Computed values

[r²SCAN] Cd2Hg2ZnS5 (Imm2): theoretical density = 5.805 g/cc, average nearest-neighbour interatomic distance = 2.493 Å, cell parameter a = 4.078 Å, b-axis lattice constant = 4.081 Å, cell length c = 29.28 Å, mean distance between the sulfur site and the 4 closest atoms = 2.513 Å
[r²SCAN] BaPdZn2 (R3m): theoretical density = 6.392 g/cc, average nearest-neighbour interatomic distance = 2.744 Å, cell parameter a = 4.456 Å, cell length c = 16.97 Å, mean distance between the palladium site and the 6 closest atoms = 2.625 Å
[r²SCAN] MgHgZn2Se4 (P3m1): theoretical density = 5.526 g/cc, average nearest-neighbour interatomic distance = 2.509 Å, cell parameter a = 4.128 Å, cell length c = 13.67 Å, mean distance between the selenium site and the 4 closest atoms = 2.543 Å
[r²SCAN] SrMg2Sb2 (P-3m1): theoretical density = 4.146 g/cc, average nearest-neighbour interatomic distance = 2.978 Å, cell parameter a = 4.725 Å, cell length c = 7.869 Å, mean distance between the antimony site and the 4 closest atoms = 2.880 Å; vs lab value: density = 4.2 g/cm³ (Al2CaSi2 type, X-ray density), a = 4.701, c = 7.822 Å (polycrystal, powder X-ray diffraction)
[r²SCAN] TiNiSi (P4/nmm): theoretical density = 5.639 g/cc, average nearest-neighbour interatomic distance = 2.420 Å, cell parameter a = 3.586 Å, cell length c = 6.166 Å, mean distance between the titanium site and the 9 closest atoms = 2.665 Å
[r²SCAN] CaSnO3 (R-3): theoretical density = 5.136 g/cc, average nearest-neighbour interatomic distance = 2.102 Å, cell parameter a = 5.502 Å, cell length c = 15.30 Å, mean distance between the calcium site and the 6 closest atoms = 2.373 Å; vs lab value: a = 5.487, c = 15.287 Å (diffraction); CaSnO3 (perovskite type, Pnma): density = 5.572 g/cm³ (X-ray cell volume)
[GGA-PBEsol] Mo4Si2CN (P-3m1): theoretical density = 7.782 g/cc, average nearest-neighbour interatomic distance = 2.236 Å, cell parameter a = 3.029 Å, cell length c = 12.52 Å, mean distance between the molybdenum site and the 3 closest atoms = 2.113 Å
[HSE06+D3] ZnPSe3 (R-3): theoretical density = 4.772 g/cc, average nearest-neighbour interatomic distance = 2.281 Å, cell parameter a = 6.272 Å, cell length c = 20.42 Å, mean Se NN distance = 2.183 Å; vs lab value: a = 6.29, c = 19.93 Å (single crystal, single-crystal X-ray diffraction)
[r²SCAN] Zr3Pd5AuAl3 (Imm2): theoretical density = 8.909 g/cc, average nearest-neighbour interatomic distance = 2.716 Å, cell parameter a = 4.619 Å, b-axis lattice constant = 13.46 Å, cell length c = 6.499 Å, Au–neighbour distance averaged over the 8 closest atoms = 2.819 Å
[r²SCAN] BaPtCdSn2 (Imm2): theoretical density = 8.434 g/cc, average nearest-neighbour interatomic distance = 2.855 Å, cell parameter a = 4.765 Å, b-axis lattice constant = 4.877 Å, cell length c = 11.56 Å, mean distance between the cadmium site and the 2 closest atoms = 2.763 Å
[r2SCAN+rVV10] GeTe (Cmcm): theoretical density = 5.385 g/cc, average nearest-neighbour interatomic distance = 2.559 Å, cell parameter a = 3.941 Å, cell length c = 4.253 Å, mean distance between the germanium site and the 4 closest atoms = 2.559 Å; vs lab value: GeTe (R3m): density = 6.14 g/cm³
[HSE] BaZn2N2 (P-3m1): theoretical density = 6.696 g/cc, average nearest-neighbour interatomic distance = 2.290 Å, cell parameter a = 3.601 Å, cell length c = 6.538 Å, mean distance between the zinc site and the 4 closest atoms = 2.158 Å
[rVV10] Ti3Te4 (R-3m): theoretical density = 5.868 g/cc, average nearest-neighbour interatomic distance = 2.819 Å, cell parameter a = 3.920 Å, cell length c = 41.72 Å, mean distance between the titanium site and the 6 closest atoms = 2.865 Å
[r²SCAN] La6As3PSe2 (C2): theoretical density = 5.951 g/cc, average nearest-neighbour interatomic distance = 3.035 Å, cell parameter a = 7.521 Å, b-axis lattice constant = 13.06 Å, cell length c = 7.517 Å, ∠(a, c) of the conventional cell = 109.5 degrees
[r²SCAN] CoCuSn8 (C222): theoretical density = 7.727 g/cc, average nearest-neighbour interatomic distance = 2.692 Å, cell parameter a = 6.288 Å, b-axis lattice constant = 11.66 Å, cell length c = 6.285 Å, mean distance between the cobalt site and the 8 closest atoms = 2.685 Å
[GGA-PBEsol] K3Br2ClF6 (C2/m): theoretical density = 2.501 g/cc, average nearest-neighbour interatomic distance = 2.123 Å, cell parameter a = 7.464 Å, b-axis lattice constant = 12.91 Å, cell length c = 6.353 Å, ∠(a, c) of the conventional cell = 112.3 degrees
[HSE] Sr2STe (P4/mmm): theoretical density = 4.229 g/cc, average nearest-neighbour interatomic distance = 3.203 Å, cell parameter a = 4.530 Å, cell length c = 6.409 Å, mean distance between the strontium site and the 6 closest atoms = 3.203 Å
[r²SCAN] HfMoSn (I4/mmm): theoretical density = 10.74 g/cc, average nearest-neighbour interatomic distance = 2.892 Å, cell parameter a = 4.131 Å, cell length c = 14.25 Å, mean distance between the molybdenum site and the 12 closest atoms = 2.925 Å
[r²SCAN] SnHfSi2O8 (Cmm2): theoretical density = 6.697 g/cc, average nearest-neighbour interatomic distance = 1.831 Å, cell parameter a = 6.304 Å, b-axis lattice constant = 6.370 Å, cell length c = 5.944 Å, mean distance between the hafnium site and the 6 closest atoms = 2.054 Å
[GGA-PBEsol] SrAgI3Br3 (P1): theoretical density = 4.248 g/cc, average nearest-neighbour interatomic distance = 2.708 Å, cell parameter a = 4.594 Å, b-axis lattice constant = 7.429 Å, cell length c = 9.522 Å, mean Br NN distance = 2.632 Å
[r2SCAN+D3(BJ)] gray Se: theoretical density = 4.855 g/cc; vs lab value: density = 4.79 g/cm³ (metallic, 298 K)
[r²SCAN] HfPt (Pmma): theoretical density = 16.96 g/cc, average nearest-neighbour interatomic distance = 2.807 Å, cell parameter a = 4.527 Å, b-axis lattice constant = 3.205 Å, cell length c = 5.041 Å, mean distance between the hafnium site and the 12 closest atoms = 3.002 Å
[r²SCAN] NaLi3Cl3Br (Pm-3m): theoretical density = 2.487 g/cc, average nearest-neighbour interatomic distance = 2.678 Å, cell parameter a = 5.356 Å, Li–neighbour distance averaged over the 6 closest atoms = 2.678 Å, Na–neighbour distance averaged over the 6 closest atoms = 2.678 Å
[r²SCAN] ZrTi2AlIn2 (I4/mmm): theoretical density = 6.454 g/cc, average nearest-neighbour interatomic distance = 2.938 Å, cell parameter a = 4.225 Å, cell length c = 25.58 Å, mean distance between the aluminum site and the 12 closest atoms = 2.925 Å
[r²SCAN] YIrP (P-62m): theoretical density = 10.18 g/cc, average nearest-neighbour interatomic distance = 2.616 Å, cell parameter a = 6.565 Å, cell length c = 4.092 Å, mean distance between the iridium site and the 12 closest atoms = 2.868 Å
[r²SCAN] Li2CuGaF6 (C2/m): theoretical density = 3.803 g/cc, average nearest-neighbour interatomic distance = 1.870 Å, cell parameter a = 6.279 Å, b-axis lattice constant = 7.927 Å, cell length c = 5.274 Å, ∠(a, c) of the conventional cell = 119.7 degrees
[r²SCAN] InAlAsBi (P2221): theoretical density = 5.877 g/cc, average nearest-neighbour interatomic distance = 2.617 Å, cell parameter a = 6.221 Å, b-axis lattice constant = 6.247 Å, cell length c = 6.190 Å, mean distance between the bismuth site and the 4 closest atoms = 2.788 Å
[GGA-PBEsol] Mo8Pd (I4/mmm): theoretical density = 10.51 g/cc, average nearest-neighbour interatomic distance = 2.668 Å, cell parameter a = 9.361 Å, cell length c = 3.151 Å, mean distance between the Mo site and its first-shell neighbors = 2.818 Å
[r²SCAN] Ba2Y2O5 (C2/m): theoretical density = 5.653 g/cc, average nearest-neighbour interatomic distance = 2.348 Å, cell parameter a = 12.36 Å, b-axis lattice constant = 4.299 Å, cell length c = 7.084 Å, ∠(a, c) of the conventional cell = 123.8 degrees
[r²SCAN] TaTiC2 (P4/mmm): theoretical density = 9.851 g/cc, average nearest-neighbour interatomic distance = 2.198 Å, cell parameter a = 3.114 Å, cell length c = 4.396 Å, mean distance between the tantalum site and the 6 closest atoms = 2.201 Å
[r²SCAN] Hf2ZrPt (P4/mmm): theoretical density = 13.25 g/cc, average nearest-neighbour interatomic distance = 2.919 Å, cell parameter a = 3.323 Å, cell length c = 7.303 Å, mean distance between the platinum site and the 8 closest atoms = 2.858 Å
[r²SCAN] HfZrO2 (P321): theoretical density = 9.898 g/cc, average nearest-neighbour interatomic distance = 2.171 Å, cell parameter a = 5.247 Å, cell length c = 6.369 Å, Zr–neighbour distance averaged over the 3 closest atoms = 2.214 Å, Hf–neighbour distance averaged over the 3 closest atoms = 2.204 Å